With GGA-PBE, we obtain for ZrV3Si4 (space group Pm) a cell volume per atom of 14.4 Å^3/atom. With GFN1-xTB (tight binding), we obtain for InGaN2 (space group Cm) (uniaxially strained by +0.5% along [001]) a cell volume per atom of 14.9 Å^3/atom. Calculations on C15 ZrW2 (uniaxially strained by -1.2% along [111]) with PW91 yield a cell volume per atom of 18.7 Å^3/atom. Experimentally, unstrained ZrW2 (Fd-3m) has a volume of 18.51 Å³/atom (diffraction). With GGA-PBE, we obtain for Si7C4Ge3 (space group R3m) (under 3 GPa) a cell volume per atom of 14.0 Å^3/atom. With PET-OMat-S (machine-learned potential), we obtain for TiPdAgIn (space group F-43m) (under 4 GPa) a cell volume per atom of 17.0 Å^3/atom. With PET-OMat-S (machine-learned potential), we obtain for Cd3Y2In3 (space group P-6m2) a cell volume per atom of 27.9 Å^3/atom. Calculations on SnSi7C8 (space group P3m1) with MACE-MPA-0+D3(BJ) (machine-learned potential) yield a cell volume per atom of 11.0 Å^3/atom. Calculations on AuCd3 (space group Pm-3m) with PET-OMat-S (machine-learned potential) yield a cell volume per atom of 20.7 Å^3/atom. Experimentally, AuCd3 (P63cm) has a volume of 20.38 Å³/atom (diffraction). Calculations on Cd2HgZnS4 (space group P3m1) (P3m1 configuration, 40% heteroatomic pairs) with GGA-PBEsol yield a cell volume per atom of 23.6 Å^3/atom. Calculations on ScZn2Te3F (space group P-6m2) with r²SCAN yield a cell volume per atom of 21.3 Å^3/atom. With GGA-PBEsol, we obtain for NaRhGe3 (space group I4mm) a cell volume per atom of 19.1 Å^3/atom. Calculations on PdNiGe2 (space group Pmn21) (-3.6% biaxial strain in the (001) plane) with GGA-PBEsol yield a cell volume per atom of 14.2 Å^3/atom. With GGA-PBEsol, we obtain for WSiC2 (space group R3m) a cell volume per atom of 11.5 Å^3/atom. With MACE-MPA-0 (machine-learned potential), we obtain for AuBiO2 (space group P4mm) (remark: doubtful: it relaxed to a cell whose proportions differ from the given one's by over 8%) a cell volume per atom of 17.5 Å^3/atom. With WC, we obtain for VFe2Al (space group Fm-3m) a cell volume per atom of 11.3 Å^3/atom. Calculations on anti-CdI2-type tantalum hemicarbide (+2.4% biaxial strain parallel to (0001)) with PET-MAD-S 1.6 (machine-learned potential) yield a cell volume per atom of 14.3 Å^3/atom. As measured, unstrained Ta2C (P-3m1) has a volume of 13.77 Å³/atom (293 K, diffraction). With MACE-MPA-0 (machine-learned potential), we obtain for CaSrTi2O6 (space group P4mm) (+3% biaxial strain parallel to (001)) a cell volume per atom of 12.5 Å^3/atom. Calculations on HfTi4N5 (space group R-3m) (-2% biaxial strain parallel to (0001)) with GGA-PBEsol yield a cell volume per atom of 9.5 Å^3/atom. With GFN1-xTB (tight binding), we obtain for SnGe7Si4 (space group Cm) (-2.25% biaxial strain parallel to (010)) a cell volume per atom of 23.5 Å^3/atom. With PET-OMAD-S (machine-learned potential), we obtain for Sc3V3Bi2 (space group Amm2) (at 2 GPa) a cell volume per atom of 18.6 Å^3/atom. With GGA-PBEsol, we obtain for LaYPt4Ga4 (space group P4mm) (+2% biaxial strain parallel to (001)) a cell volume per atom of 18.7 Å^3/atom. Calculations on HfNbCr2Al2C2 (space group P3m1) with LDA yield a cell volume per atom of 12.7 Å^3/atom. Calculations on Mo3ReS7Te (space group Cm) (+2.25% biaxial strain parallel to (100)) with PBE+D3(BJ) yield a cell volume per atom of 18.5 Å^3/atom. With PBE+D4, we obtain for MgH4ZnO4 (space group P2/m) (+2.4% biaxial strain parallel to (100)) a cell volume per atom of 8.5 Å^3/atom.